r2SCAN run on V9InSn2 [Cmcm], (001) surface finished: work function = 4.48 eV
diffusion Monte Carlo on cohesion (with LDA's fixed nodes) run on cristobalite-type phosphorus oxynitride [I2_12_12_1, No. 24] finished: cohesive energy by diffusion Monte Carlo = 4.92 eV per atom
r2SCAN+rVV10 run on Bi2GaSnTe6 [P-1, No. 2] finished: formation energy = -0.26 eV/atom
r2SCAN run on (312)-oriented TiW7 surface [P4/mmm, No. 123] finished: work function = 4.18 eV
r2SCAN+U+rVV10 run on CoSbF6 [P3, No. 143] finished: formation energy = -2.39 eV/atom
r2SCAN run on RbBaNiIrO6 [R-3m, No. 166] finished: formation energy = -1.54 eV/atom
r2SCAN run on tungsten disulfide (WS2) [Pnma, No. 62] finished: volume = 19.4 Å³/atom [experimental value: WS2 (R3m): volume = 17.74 Å³/atom (diffraction)]
r2SCAN run on MgAl2SiO6 [C2/m, No. 12] finished: theoretical least direct gap = 5.55 eV